Computed values

Crystal, Case, Theory, Mean atomic volume [Å^3/atom], experiment
AsIn, uniaxial [001] strain of -2%, r²SCAN, 28.3, unstrained AsIn (F-43m): volume 27.79 Å³/atom (diffraction)